Calculated properties

1. Cs$_{2}$CaMnBr$_{6}$ (P$\bar{3}$m1): PBEsol total magnetic moment per atom 0.50 Bohr magnetons per atom
2. tetragonal Tl2ZnGeS4 (I-42m, #121): r2SCAN+SOC average volume per atom 23.9 Å³ per atom
3. ordered BaHf$_{0.5}$Zr$_{0.5}$P$_{2}$ (P2/m): BEEF-vdW average DOS within approximately ±0.2 eV of the Fermi level 0.150 states/eV per atom
4. CdSbAs (P3m1): HSE06 compression modulus 38 GPa
5. NbRh7 (Fm-3m): PET-MAD-S 1.6 (machine-learned potential) (remark: without LO-TO splitting) maximum zone-center phonon frequency (no LO-TO splitting) 240 cm-1
6. PtRh (Pmmn): HISS (remark: doubtful) Fermi velocity averaged over the Fermi surface 4.315 10⁵ m/s
7. Na2TaBiO6 (R3): HSEsol computed energy gap 2.71 eV
8. BaCaSn (P$\bar{1}$): r2SCAN average volume per atom 40.1 Å³ per atom
9. RbLiCdSe$_{2}$ (I$\bar{4}$m2), fixed RbLiCdS$_{2}$ cell: r2SCAN mean nearest-neighbour distance 2.801 angstrom, mean bond length between the Se site and its 4 nearest neighbours 2.621 angstrom
10. ordered Zn$_{0.5}$Hg$_{0.5}$TiO$_{3}$ (R3), under uniaxial strain of +2.4% in the [0001] direction, other dimensions fixed: PBEsol ε$_{s}$ 33.2
11. alpha-nitrogen (N), at 2 GPa: r2SCAN+D3(BJ) (remark: without LO-TO splitting) maximum zone-center phonon frequency (no LO-TO splitting) 2425 cm-1 [measured: N2 (Pa-3) at ambient pressure: highest zone-centre phonon 2328 cm⁻¹ (Raman)]
12. CuAu-type CuGaS$_{2}$: LDA Debye temperature Θ$_{D}$ from the average sound velocity 377.0 K [measured: CuGaS2 (I-42d): Debye temperature 356 K (limit T to 0 K)]
13. AuGeTe4 (C2/m): r2SCAN (remark: without LO-TO splitting) maximum zone-center phonon frequency (no LO-TO splitting) 158 cm-1
14. RbMgRhCl6 (P312): r2SCAN+D3(BJ) lowest zone-centre optic mode frequency (negative when imaginary) 62.13 cm-1, average high-frequency dielectric constant 2.981, mean long-wavelength refractive index 1.726, double refraction (n$_{e}$ − n$_{o}$) -0.170
15. alpha-NaFeO2-type SrHfN$_{2}$: LDA average volume per atom 13.5 Å³ per atom
16. TiPdIn (Cmcm): HISS total magnetic moment per atom 0.32 Bohr magnetons per atom